First-principles data

alpha-lithium gallium oxide (space group No. 166) was studied in DFT (LDA), where its formation energy from the elements equals -2.3 eV per atom.
SiGe (space group Pmna) (+4.5% shear strain between [100] and [010]) was studied in B3PW91, where its theoretical E_g^dir equals 1.512 eV.
trigonal WNb2C3 (space group No. 164) (+2% biaxial strain in the (0001) plane) was studied in PET-OMAD-S (machine-learned potential), where its ΔE vs. the undeformed cell equals 9.747 meV atom⁻¹ and its average in-plane normal stress (+ tensile, − compressive) equals 7.475 GPa.
Cs2AgInCl6 double perovskite (space group Fm-3m) was studied in SevenNet-0+D3(BJ) (machine-learned potential), where its cell volume per atom equals 29 A^3/atom. In experiments on Cs2AgInCl6 (Fm-3m), the volume is 28.68 Å³/atom (213 K, diffraction).
Within DFT-PBE, monoclinic TiYTa2O8 (space group No. 5) is found to have a largest on-site spin moment of 0.728 μ_B.
monoclinic Ge5Si3C4 (space group No. 6) was studied in DFT-PBE, where its unit-cell parameter a equals 6.096 Å, its b equals 3.474 Å, its unit-cell parameter c equals 8.553 Å, its mass per unit volume equals 4.543 g cm⁻³, its mean distance to the closest neighbouring atom equals 1.949 Å and its angle β between the conventional lattice vectors a and c equals 90.49 deg.
Within AM05, rhombohedral tin (Sn) (space group No. 148) is found to have an average DOS within approximately ±0.2 eV of the Fermi level of 0.207 states/eV per atom.
Within r2SCAN+rVV10, hexagonal boron arsenide (BAs) (space group No. 194) (+3% biaxial strain in the (0001) plane, other dimensions held) (remark: without LO-TO splitting) is found to have a highest phonon wavenumber at q = 0 (without LO–TO splitting) of 741 cm⁻¹. Measurements on unstrained BAs (zinc blende, F-43m) find a highest zone-centre phonon of 698 cm⁻¹ (single crystal, 294 K, Raman spectroscopy).
Within DFT (LDA), monoclinic Ni4B3 (+1% biaxial strain in the (001) plane) is found to have a cell volume per atom of 8 A^3/atom. Experiment gives unstrained Ni4B3 (C2/c) a volume of 8.52 Å³/atom (diffraction).
trigonal Mg2Mn2SeTe3 (space group No. 156) was studied in SevenNet-l3i5 (machine-learned potential) (remark: not the ground state), where its cell volume per atom equals 25 A^3/atom.
monoclinic Na2Ni2O3F2 (space group No. 5) was studied in PBE+U, where its unit-cell parameter a equals 11.50 Å, its b equals 8.006 Å, its unit-cell parameter c equals 5.826 Å and its angle β between the conventional lattice vectors a and c equals 91.50 deg.
AlScO3 (space group Pm-3m) was studied in revPBE, where its cell volume per atom equals 10 A^3/atom. Experimentally, AlScO3 (Pnma) has a volume of 9.30 Å³/atom (283 K, diffraction).
CdPbSeTe (space group P3m1) was studied in DFT (r2SCAN), where its cell volume per atom equals 38 A^3/atom.
orthorhombic Ti2WAl5 (space group No. 25) was studied in DFT-PBEsol, where its average DOS within approximately ±0.2 eV of the Fermi level equals 0.580 states/eV per atom.
Within DFT-PBE, cubic ScSn2 (space group No. 227) is found to have an average DOS within approximately ±0.2 eV of the Fermi level of 1.238 states/eV per atom.
Within SevenNet-0 (machine-learned potential), trigonal VSiC2 (space group No. 156) is found to have a Voigt–Reuss–Hill shear modulus of 54.96 GPa, a Young's modulus (Voigt–Reuss–Hill average) of 151.0 GPa, an elastic tensor component C11 of 273.1 GPa, an elastic tensor component C12 of 145.8 GPa, an elastic tensor component C13 of 159.6 GPa and an elastic tensor component C33 of 324.1 GPa.
ZrNbCN (space group P4mm) (+3% uniaxial strain along [001]) was studied in PW91, where its average DOS within approximately ±0.4 eV of the Fermi level equals 0.394 states/eV per atom.
Within WC, rhombohedral MgZrN2 (space group No. 166) is found to have a formation energy from the elements of -1.7 eV per atom.
orthorhombic W2Rh3Co3 (space group No. 38) was studied in AM05, where its average DOS within approximately ±0.2 eV of the Fermi level equals 0.825 states/eV per atom, its near-E_F spin polarization equals 1.18 % and its largest on-site spin moment equals 0.306 μ_B.
trigonal Cs2HfTiBr6 (space group No. 164) was studied in WC, where its net magnetization equals 0.2 μB/atom.
orthorhombic AuCuMg2Si2 (space group No. 22) (on the lattice of AuCuZn2Si2) was studied in DFT-PBEsol, where its mean distance to the closest neighbouring atom equals 2.549 Å and its mean Mg-site bond distance (CN = 13) equals 2.865 Å.
Within DFT-PBE, rock-salt silver monofluoride (space group No. 225) is found to have a mean Fermi speed of 2.001 10⁵ m/s.
Within SevenNet-0 (machine-learned potential), TaMoW2 (space group F-43m) (remark: without LO-TO splitting) is found to have a highest phonon wavenumber at q = 0 (without LO–TO splitting) of 133 cm⁻¹.
trigonal BaCa2F6 (space group No. 164) was studied in PBE+D3(BJ), where its theoretical electronic band gap equals 6.8 eV.